First-principles data

1. LiAlGe2P4 (I-4): r2SCAN+rVV10 density 3.14 g/cm³, energy above competing phases 16 meV/atom, cohesive energy 3.81 eV/atom
2. Tl2SnSe2 (P-3m1, no. 164): r2SCAN+rVV10 volume 29.9 Å³ per atom
3. LuSeF (P4/nmm): r2SCAN electronic permittivity by r2SCAN 6.23
4. La2FeSb4 (P-4m2): r2SCAN density 6.81 g/cm³, energy above competing phases 62 meV/atom, cohesive energy 4.07 eV/atom, states at Fermi level 0.56 per eV per atom
5. CsCl-type GdCu: r2SCAN bulk modulus 71 GPa
6. Li3AuO3 (P42/mnm, no. 136): HSE06 computed band gap 3.60 eV
7. FePd2Se2 (Ibam, no. 72): r2SCAN computed band gap 0.00 eV
8. Co3Ni2Be4P (R-3m, no. 166): r2SCAN magnetic moment 0.00 μB per atom
9. Bi2ZnTe4 (P3m1): r2SCAN+rVV10 magnetic moment 0.00 μB per atom
10. W3S14 (Cm, no. 8): r2SCAN+rVV10 formation energy -0.44 eV per atom
11. CsAuTe (R-3c): r2SCAN+rVV10 density 6.50 g/cm³, energy above competing phases 41 meV/atom, cohesive energy 3.12 eV/atom
12. Mg2CuAs2 (P3m1, no. 156): PBEsol volume 18.9 Å³ per atom
13. NaBiO2 (C2/c, no. 15): HSE06 computed band gap 2.00 eV
14. TiBrF3 (P4/mmm): r2SCAN+rVV10 volume 18.3 Å³ per atom
15. LiMnGe (P63/mmc, no. 194): r2SCAN magnetic moment 1.31 μB per atom
16. RbAuS3 (C2/c, no. 15): HSE06 computed least direct gap 1.42 eV
17. Cs2Zn3N2S (C2/c): r2SCAN formation energy -0.39 eV per atom
18. MnVO4 (P-1): r2SCAN+rVV10 density 4.78 g/cm³, cohesive energy 5.68 eV/atom
19. HfZrIr2Sn2 (10-11) surface (P-6, no. 174): r2SCAN surface energy 1.58 J/m²
20. YPd3S4 (Pm-3n, no. 223), non-spin-polarized: r2SCAN density 6.00 g/cm³, cohesive energy 4.58 eV/atom, states at Fermi level 0.42 per eV per atom
21. Sc2CCl2 (R-3m, no. 166): r2SCAN+rVV10 formation energy -1.88 eV per atom
22. Cr3ReO7F (Amm2): r2SCAN volume 10.2 Å³ per atom
23. LiAcTiO4 (P4/nmm, no. 129): r2SCAN magnetic moment 0.00 μB per atom
24. MnCrO2(OH)2 (P1, no. 1): r2SCAN+U largest atomic moment 3.31 μB, magnetisation 0.00 T, lead of parallel spins over the best other order -8 meV per magnetic atom
25. FeAsO4 (Cmcm, no. 63): r2SCAN+U largest atomic moment 3.97 μB, magnetisation 0.00 T, lead of parallel spins over the best other order -27 meV per magnetic atom; vs measured: FeAsO4 (P21/c): ordered moment = 4.01 μB (for Fe, 4.2 K, time-of-flight neutron powder diffraction)
26. half-Heusler LiMgP: HSE06 computed least direct gap 3.29 eV
27. LaSbCN2 (P21/m, no. 11): PBEsol computed band gap 0.00 eV
28. Ti2O3F (Amm2, no. 38): r2SCANh computed band gap 1.07 eV
29. La12Ru2Cu2Ag3 (Immm, no. 71): r2SCAN magnetic moment 0.00 μB per atom
30. Se4SCl2 (C2, no. 5): r2SCAN+rVV10 magnetic moment 0.00 μB per atom
31. LaPd3O4 (Pm-3n, no. 223), double counting: following, kelvin: 600: PBEsol+DMFT at 600 K, paramagnetic paramagnet's gap by DMFT 0.0 eV, mass enhancement by DMFT 1.4, electronic heat capacity coefficient γ by DMFT, per formula unit 15.8 mJ/(mol K²), paramagnet's largest lasting local moment along one axis by DMFT 0.2 μB, largest instantaneous local moment along one axis by DMFT 0.94 μB
32. CeNi4Al (Cmmm, no. 65): r2SCAN formation energy -0.46 eV per atom